Calculated properties

compound; space group; case; expt.; functional; remark; result
orthorhombic ZnCuOS; Pmmm; -; -; DFT (r2SCAN); -; "DOS near EF (about ±0.2 eV) 0.416 states/eV per atom; Fermi velocity averaged over the Fermi surface 4.219 10⁵ m/s"
tetragonal ordered Si₀.₅Sn₀.₅; I4̄m2; -; -; DFT (r2SCAN); -; "DOS near EF (about ±0.2 eV) 0.376 states/eV per atom; Fermi velocity averaged over the Fermi surface 12.89 10⁵ m/s"
trigonal RhPt₃Al₆; P3m1; -; -; DFT (PBE); -; DOS near EF (about ±0.2 eV) 0.261 states/eV per atom
cubic MgCu₃O₄; P4̄3m; -; -; DFT (PBEsol); -; "DOS near EF (about ±0.2 eV) 1.131 states/eV per atom; maximum site-projected spin moment 0.000 μB"
tetragonal Cd₃STe₂; I4/mmm; -; -; DFT (r2SCAN); -; DOS near EF (about ±0.2 eV) 0.175 states/eV per atom
moncheite (PtTe₂); -; -; plasma energy 3.43 eV (in the basal plane, 10 K, Drude-Lorentz fit to infrared conductivity), plasma energy 3.43 eV (in the basal plane, at 10 K, from infrared reflectivity, on a single crystal); vdW-DF-cx; -; "DOS near EF (about ±0.2 eV) 0.449 states/eV per atom; orientationally averaged unscreened plasma frequency 4.716 eV; free-carrier plasma energy in the ab plane 4.846 eV; intraband plasma energy for polarisation parallel to the c axis 4.446 eV; orientation-averaged ρλ product 16.21 10⁻¹⁶ Ω m²; resistivity–mean free path product in the basal plane 15.86 10⁻¹⁶ Ω m²"
hexagonal Rb₃As; -; +2% biaxial strain in the (0001) plane; -; DFT (PBEsol); doubtful; DOS near EF (about ±0.2 eV) 0.105 states/eV per atom
monoclinic Hf₂V₂CN₃; C2/m; +3% biaxial strain in the (100) plane; -; DFT (PBE); -; "DOS near EF (about ±0.2 eV) 0.604 states/eV per atom; E(ε) − E(0) 29.50 meV atom⁻¹; mean in-plane normal stress in the tension-positive convention 14.06 GPa"
rhombohedral ordered InP₀.₅Sb₀.₅; R3m; -; -; DFT (PBEsol); -; "DOS near EF (about ±0.2 eV) 0.051 states/eV per atom; isotropic shear modulus μ (Hill approximation) 23.73 GPa; isotropic Young's modulus in the Voigt–Reuss–Hill (VRH) scheme 61.72 GPa; C11 86.19 GPa; C12 35.52 GPa; C13 30.42 GPa"
orthorhombic FePdB₂; Amm2; -; -; DFT (PBEsol); -; "DOS near EF (about ±0.2 eV) 0.403 states/eV per atom; Fermi velocity averaged over the Fermi surface 3.604 10⁵ m/s; spin polarisation in the vicinity of the Fermi level -10.46 %; maximum site-projected spin moment 1.359 μB"
cubic Cs₂TlNiF₆; Fm3̄m; -; -; DFT (PBEsol); -; "DOS near EF (about ±0.2 eV) 0.258 states/eV per atom; spin polarisation in the vicinity of the Fermi level 82.21 %; maximum site-projected spin moment 0.965 μB"
monoclinic TiInN₂; C2/m; +1% uniaxial strain along [010], other dimensions held; -; DFT (PBE); -; "DOS near EF (about ±0.2 eV) 0.430 states/eV per atom; E(ε) − E(0) 1.252 meV atom⁻¹; longitudinal stress in uniaxial tension (+) or compression (−) 3.694 GPa"
monoclinic ordered Ta₀.₄Nb₀.₆P; C2/m; on the lattice of Ta2Nb3As5; -; DFT (PBEsol); -; DOS near EF (about ±0.2 eV) 0.820 states/eV per atom
tetragonal ordered Hf₀.₈Zr₀.₂N; I4/mmm; -; -; DFT (r2SCAN); -; DOS near EF (about ±0.2 eV) 0.293 states/eV per atom
tetragonal Ti₂CSe₂; I4/mmm; -; -; rev-vdW-DF2; -; DOS near EF (about ±0.2 eV) 0.567 states/eV per atom
orthorhombic ordered W₀.₅Mo₀.₅N; Pmm2; +1.5% uniaxial strain along [100], other dimensions held; -; DFT-LDA; -; "DOS near EF (about ±0.2 eV) 0.512 states/eV per atom; Fermi velocity averaged over the Fermi surface 5.592 10⁵ m/s; E(ε) − E(0) 4.808 meV atom⁻¹; longitudinal stress in uniaxial tension (+) or compression (−) 10.04 GPa"